PbSbAsO6 (space group P-31c), ε_biax = +2.4% in the (0001) plane, all other strains zero
functional: LDA
orientationally averaged effective hole mass (harmonic average): 0.660 m0
strain energy: 17.18 meV/atom
half-trace of the in-plane stress tensor (compression negative): 8.180 GPa

RhCuAl6 (space group P-6m2), at 2.5 GPa
functional: LAK
volume: 15.1 Å³/atom

SbIn (space group C2/m)
functional: PET-OMAD-S (machine-learned potential)
bulk elastic modulus: 49 GPa
experiment: SbIn (phase not stated): bulk modulus = 46.9 GPa (298 K, cubic, from single-crystal elastic constants)

Sr3Ru2O5Br2 (space group I4/mmm), -1.5% (001) biaxial strain
functional: PBEsol
volume: 16.9 Å³/atom

zirconium platinum silicide ZrPtSi (space group F-43m), -1.5% (001) biaxial strain
functional: LDA
volume: 18.2 Å³/atom
experiment: unstrained ZrPtSi (Pnma): volume = 16.17 Å³/atom (295 K, diffraction)

Os2FeSn (space group Fm-3m)
functional: PET-OMat-S (machine-learned potential)
bulk elastic modulus: 222 GPa

ordered RuGe0.25Si0.75 (space group R3)
functional: PBE
calculated minimum direct band gap: 0.302 eV

rock-salt CdS (space group Fm-3m)
functional: WC
remark: without LO-TO splitting
highest Γ-point phonon frequency: 145 cm-1
experiment: CdS (F-43m): highest zone-centre phonon = 246 cm⁻¹ (film, 4.1 nm, 100 K, in situ resonant Raman)